First-principles data

compound; symmetry; theory; remark; result; experiment
Cs₂ZnSn₃Se₈; P2₁2₁2₁; B3LYP; it relaxed far from the starting structure; enthalpy of formation -0.79 eV per atom; -
BaMnO₃; P6₃mc; SCAN; -; average volume per atom 13.5 Å^3/atom; BaMnO3 (P63/mmc): volume = 13.03 Å³/atom (diffraction)